Computed values

Compound	Space group	Case	measured	Method	Theoretical band gap [eV]
rock-salt RbF	Fm-3m	-	band gap 10.3 eV	HSEsol	7.60
trigonal Zr3HfSb2P2	P3m1	(10-10) in-plane biaxial strain of -1%	-	r2SCAN	0.00
cubic W5Nb3	Im-3m	(001) in-plane biaxial strain of -2.4%	-	PBEsol	0.00
cubic NbHfSrNaO6	F-43m	-	-	HSE06	4.01
tetragonal NbZr2CrN4	I-4m2	ferromagnetic	-	PBEsol	0.00
hexagonal GaRhHf	P-62m	-	-	AM05	0.00
monoclinic PbAgLiK2O4	Cm	-	-	r2SCAN	0.58
stannite ZnCu2SiTe4	-	(110) plane strained biaxially by +3%, remaining dimensions unchanged	unstrained ZnCu2SiTe4 (stannite, I-42m): band gap 1.47 eV (300 K, direct)	evGW0@r2SCAN	0.56
monoclinic Zn2K2Rb2SiGe	Cm	ordering with Cm symmetry, 50% of pairs unlike	-	HLE16	0.90
monoclinic InAg2ScS4	P2/m	constrained to the ScAg2BiS4 lattice	-	HSE06	0.85
triclinic C2H18CdN2O12S2	P-1	(001) in-plane biaxial strain of +1.6%	-	AK13	6.33
monoclinic BaAs2Cl8	C2/m	-	-	HSE06+D3	3.95